First-principles data

We ran DFT (LDA) on Bi$_2$O$_2$Se (bismuth oxyselenide) [I4/mmm, tetragonal] and found that its lowest Γ-point phonon frequency excluding acoustic modes (imaginary reported as negative) is 43.34 cm-1.

We ran DFT-PBEsol on IrAl$_2$ [Fm$\bar{3}$m, cubic] and found that its atomic volume is 17 Å³/atom.

When a nanosheet of MoVS$_3$Te (strained +2.4% along both in-plane axes) is calculated with DFT-PBEsol, the DOS near E$_F$ (about ±0.2 eV) is 0.557 states/eV per atom, the maximum local spin moment is 0.000 μB, the E$_{strained}$ − E$_{unstrained}$ is 12.01 meV atom⁻¹ and the avg. in-plane σ$_{2D}$ (tension > 0) is 2.746 N/m.

We ran DFT-PBE on a nanosheet of HfSTe (remark: doubtful) and found that its electron work function is 4.7 eV.

We ran DFT-PBE on D022 Mn3Ga [I4/mmm] and found that its net magnetization is 0.4 μB/atom. When it is measured, the saturation moment per atom is 0.25 μB (tetragonal D0_22, approximate value).

When LuNiIn$_2$Al$_2$ [Cmcm, orthorhombic] is calculated with DFT-PBE, the net magnetization is 0.0 μB/atom.

When MoGeSi [I4mm] (-1% biaxial strain in the (001) plane) is calculated with DFT-r2SCAN, the DOS near E$_F$ (about ±0.2 eV) is 0.093 states/eV per atom.

When WMoSe$_4$ [P$\bar{6}$m2, hexagonal] ((0001)-plane biaxial strain: +2%, cell clamped out of plane) is calculated with GLLB-SC, the computed direct band gap is 1.402 eV. As measured, unstrained WMoSe4 (alloy, P63/mmc) has a smallest direct gap of 1.56 eV (optical absorption at room temperature).

We ran AM05+SOC on SnGe [P6$_3$mc, hexagonal] (remark: doubtful: it includes the strain energy of another functional's geometry) and found that its relative total energy (R$\bar{3}$m phase taken as zero) is -62.87 meV atom⁻¹.

When InGaSSe [P$\bar{6}$m2, hexagonal] (ε$_{biax}$ = +2% in the (0001) plane) is calculated with PBE+D3(BJ), the atomic volume is 26 Å³/atom.

We ran PBE+D3(BJ) on Mg2PBr [R3m] and found that its bulk modulus is 32 GPa.

When Al$_2$TaNbO$_8$ [Cm, monoclinic] (ε$_{biax}$ = +1.2% in the (001) plane) is calculated with DFT-PBE (remark: doubtful), the harmonic average of the effective mass of holes over crystal directions is 3.024 m0.

When Sn2GeC [P3m1] is calculated with PET-MAD-S 1.6 (machine-learned potential), the lowest Γ-point phonon frequency excluding acoustic modes (imaginary reported as negative) is 36.96 cm-1.

We ran DFT-PBEsol on KCsClI [P4/mmm, tetragonal] (P = 0.5 GPa) and found that its volume strain ε$_V$ is -3.724 %.

We ran PET-OMAD-S (machine-learned potential) on Cd3STe2 [Cm] (-2.4% biaxial strain in the (001) plane) and found that its E$_{strained}$ − E$_{unstrained}$ is 7.812 meV atom⁻¹ and its mean in-plane stress σ$_∥$ (positive = tensile) is -1.692 GPa.

We ran DFT-PBEsol on W$_4$Mo$_3$ [C2/m, monoclinic] (under uniaxial strain of -0.75% in the [001] direction) and found that its unit-cell parameter a is 9.466 angstrom, its b lattice parameter is 4.455 angstrom, its lattice constant c is 5.179 angstrom, its ρ$_{calc}$ is 15.63 g cm⁻³, its mean nearest-neighbour (NN) spacing is 2.708 angstrom and its shortest center-to-vertex distance in the W coordination polyhedron is 2.709 angstrom.